Formula, Symmetry, measured, Theory, Remark, Result
AgPdSbO4, Imma, -, r²SCAN, -, principal component of the electric field gradient at the silver site -6.98 ×10²¹ V/m²; ηQ(Ag) 0.00; principal component of the electric field gradient at the antimony site -9.15 ×10²¹ V/m²; ηQ(Sb) 0.34; magnitude of CQ(Sb) 120 MHz; highest pure quadrupole resonance frequency of antimony 35.2 MHz
Y2Cu2O5, C2/m, Y2Cu2O5 (Pna21): volume 13.14 Å³/atom (diffraction), r²SCAN, -, cell volume per atom 12.1 Å3/atom
tetragonal Y4CoIn3, P4/mmm, -, r²SCAN, -, "free-carrier plasma frequency 3.45 eV; rms electron group velocity at EF 5.64 ×10⁵ m/s; resistivity–mean free path product (ρλ) 25.8 ×10⁻¹⁶ Ω m²; min. plasma freq. 1.74 eV; ωp,max 4.05 eV; resistivity–mean free path product along the best axis 19.4 ×10⁻¹⁶ Ω m²"
Hf2FePdSb2, I-42d, -, r²SCAN, -, principal component of the electric field gradient at the antimony site -4.55 ×10²¹ V/m²; ηQ(Sb) 0.86; magnitude of CQ(Sb) 59.8 MHz; highest pure quadrupole resonance frequency of antimony 16.2 MHz
monoclinic UH8C14O6, C2/m, -, r2SCAN+rVV10, -, mean atoms-in-molecules (AIM) basin volume for U 15.4 Å^3; mean atoms-in-molecules (AIM) basin volume for H 6.1 Å^3; mean atoms-in-molecules (AIM) basin volume for C 10.0 Å^3; mean atoms-in-molecules (AIM) basin volume for O 17.0 Å^3
cubic Sc6ZrS8, Fm-3m, -, HSE, -, theoretical electronic band gap 0.00 eV
monoclinic Rb3MoF6, P21/c, -, r2SCAN+U, -, shortest Mo–F bond length 2.07 Å; shortest Rb–F bond length 2.70 Å
cubic Y4ZnSb, F-43m, -, r²SCAN, -, number of 5p electrons per antimony atom in filled states 3.8; DOS-weighted average of E − EF over occupied Sb 5p states -3.09 eV
monoclinic Ba7Sr4Ca, C2/m, -, r²SCAN, -, logarithmic derivative of the magnetic moment with respect to volume 0.05; bulk modulus B 9.8 GPa
hexagonal Y3Mg3Pt2Ag, P-62m, -, r²SCAN, "metallic, and in good metals electrons carry most of the heat", Pugh ratio (K/G) 3.27; longitudinal sound velocity 4.01 km s⁻¹; speed of sound (transverse waves) 1.87 km s⁻¹; Debye velocity 2.10 km s⁻¹; T_Debye 224 K; κ_min 0.55 W/(m K)
orthorhombic Ca2Ni2In, Immm, -, r²SCAN, -, volume-normalized absorption cross section of a small nanosphere in water (400–700 nm) 21 μm²/μm³; volume-normalized absorption cross section of a small nanosphere in water (700–1350 nm) 7.1 μm²/μm³
orthorhombic CoVTe4, Pmn21, -, r2SCAN+rVV10, -, size of the spin moment per cobalt atom with spin-orbit interaction included 0.37 Bohr magnetons; size of the spin moment per vanadium atom with spin-orbit interaction included 1.45 Bohr magnetons; total spin moment (SOC included) 0.93 μB per formula unit
monoclinic SrCuP2O7, P21/c, -, r²SCAN, -, bulk elastic modulus 74 GPa
Ba2CeGeO6, Fm-3m, -, r²SCAN, -, CB1–CB2 separation 0.27 eV; effective mass of a hole (m*h) 2.6 m_0; mh* (DOS) 8.9 m_0; 300 K effective density of valence-band states NV 6.6e+20 cm⁻³; energy separation between the two highest valence bands 0.00 eV
Ti5SnN, Immm, -, r²SCAN, -, C11 249 GPa; C12 64.0 GPa; C13 72.6 GPa; C22 293 GPa; C23 77.1 GPa; C33 273 GPa
rhombohedral Na4Y3UTe8, R-3m, -, r2SCAN+rVV10, -, energy separation to the next valence band of the same spin 0.00 eV
orthorhombic La3Ni4Ge4, Immm, -, r²SCAN, -, bare intraband plasma frequency ħω_p 3.18 eV; lowest principal unscreened plasma frequency 2.65 eV; first (lowest) plasmon energy 14.69 eV; solar absorptivity of the opaque material 48 %; fraction of daylight transmitted by a 10-nm-thick film 36 %; spectral width of the hyperbolic regime 0.00 eV
tetragonal ordered LaBiTe0.5Se0.5, P4mm, -, r2SCAN+rVV10, -, shortest Bi–Bi distance 3.13 Å; shortest La–Te bond length 3.19 Å; shortest La–Se bond length 3.20 Å
trigonal NaInHfCl6, P-31c, -, r2SCAN+rVV10, -, principal component of the electric field gradient at the chlorine site 6.70 ×10²¹ V/m²; ηQ(Cl) 0.33; magnitude of CQ(Cl) 13.2 MHz; highest pure quadrupole resonance frequency of chlorine 6.74 MHz
orthorhombic FrAuS2, Cmcm, -, r2SCAN+rVV10, -, average Fr Bader charge 0.85 e; average Au Bader charge 0.34 e; average S Bader charge -0.60 e
monoclinic C8H12CdN8O4, P21/c, -, r2SCAN+rVV10, -, energy above the ground-state hull 205 meV/atom; crystal binding energy relative to isolated atoms 4.57 eV per atom; volumetric mass density 2.10 g/cc
Y6CuSb2, P-62m, -, r2SCAN+rVV10, -, mean atoms-in-molecules (AIM) basin volume for Y 20.8 Å^3; mean atoms-in-molecules (AIM) basin volume for Cu 35.0 Å^3; mean atoms-in-molecules (AIM) basin volume for Sb 42.4 Å^3
orthorhombic BaPtZn2, Cmcm, -, r²SCAN, -, worst-axis resistivity scaling figure of merit ρ0 × λ 35.3 ×10⁻¹⁶ Ω m²
triclinic C15H15FN2O2, P-1, -, r2SCAN+rVV10, -, number of 2p electrons per nitrogen atom in filled states 3.8; occupied N 2p band center relative to the valence band maximum -4.91 eV; number of 2p electrons per fluorine atom in filled states 5.3; occupied F 2p band center relative to the valence band maximum -6.16 eV
trigonal KScGeCl6, P-31c, -, HSE, -, theoretical electronic band gap 4.39 eV
hexagonal Eu4OBr6, P63mc, -, r2SCAN+rVV10, -, number of 4p electrons per bromine atom in filled states 5.3; occupied Br 4p band center relative to the valence band maximum -5.20 eV
orthorhombic SnSbO4, Cmmm, -, r²SCAN, -, number of 5s electrons per tin atom in filled states 0.7; occupied Sn 5s band center relative to the valence band maximum -8.99 eV; number of 5p electrons per tin atom in filled states 0.9; occupied Sn 5p band center relative to the valence band maximum -6.42 eV; number of 5s electrons per antimony atom in filled states 1.2; occupied Sb 5s band center relative to the valence band maximum -8.15 eV
NpSi, Pnma, -, r²SCAN, -, 6d-projected local density of states at the Fermi level per eV per neptunium atom 0.55; 5f-projected local density of states at the Fermi level per eV per neptunium atom 0.41; 3p-projected local density of states at the Fermi level per eV per silicon atom 0.16
cubic MgRhIrIn, F-43m, -, r²SCAN, "metallic, and in good metals electrons carry most of the heat", Pugh ratio (K/G) 1.99; longitudinal sound velocity 4.96 km s⁻¹; speed of sound (transverse waves) 2.72 km s⁻¹; Debye velocity 3.04 km s⁻¹; T_Debye 361 K; κ_min 0.93 W/(m K)
NaI2, C2/c, -, r2SCAN+rVV10, -, real part of the dielectric function at 633 nm -1.7; imaginary part of the dielectric function at 633 nm 0.42
La6AuTe2, P-62m, -, r2SCAN+rVV10, -, magnetization M 0.18 μ_B/atom
orthorhombic Na2AgAlAs2, Ibam, -, r²SCAN, -, "hole effective mass along the c axis 0.15 m_0; a-axis hole effective mass 0.44 m_0; b-axis hole mass mh,b 2.4 m_0"